First-principles data

Task: estimate the PET-MAD-S 1.6 (machine-learned potential) result for Sc6AsN5 [P31m].
Answer: atomic volume 15.8 Å³/atom

Task: estimate the r²SCAN+D3(BJ) result for NbPt2S4Se2 [C2/m] (at 6 GPa).
Answer: atomic volume 18.2 Å³/atom

Task: estimate the rSCAN result for lanthanum disilicate [C2/m] (under 10 GPa).
Answer: atomic volume 13.2 Å³/atom
When La2Si2O7 (P-1) at ambient pressure is measured, the volume is 13.17 Å³/atom (diffraction).

Task: estimate the r2SCAN result for Pd3In7 intermetallic [Im-3m].
Answer: atomic volume 21.5 Å³/atom

Task: estimate the PBEsol result for cinnabar-type mercury telluride (ε_[0001] = -2.4%, uniaxial).
Answer: atomic volume 29.8 Å³/atom
In the lab, unstrained HgTe (F-43m) shows a volume of 33.85 Å³/atom (diffraction).

Task: estimate the LDA result for MnHg3Se4 (manganese mercury selenide) [P-43m].
Answer: atomic volume 26.6 Å³/atom

Task: estimate the EAM (force field) result for Ti3Mo5 intermetallic [P4/mmm] ((110) plane strained biaxially by -2.4%).
Answer: atomic volume 15.7 Å³/atom

Q: What does HSE06+D3(BJ) give for C4N5S3 [P-1]?
A: The atomic volume is 13.5 Å³/atom.
Measurements on C4N5S3 (P-1) find a volume of 13.91 Å³/atom (293 K, diffraction).

Q: What does SevenNet-0 (machine-learned potential) give for PdPt2Al intermetallic [P4/mmm]?
A: The atomic volume is 15.1 Å³/atom.

Task: estimate the r2SCAN result for MgCu2-type Pt2Yb.
Answer: atomic volume 18.1 Å³/atom
In experiments on it, the volume is 17.90 Å³/atom (diffraction).

Task: estimate the HISS result for MnFeNi4Ga2 [P4/mmm] (+3% uniaxial strain along [001]) (remark: doubtful: it relaxed to a cell whose proportions differ from the given one's by over 8%).
Answer: atomic volume 12.2 Å³/atom

Q: What does PBEsol give for BAl6P2As5 [Imm2]?
A: The atomic volume is 20.8 Å³/atom.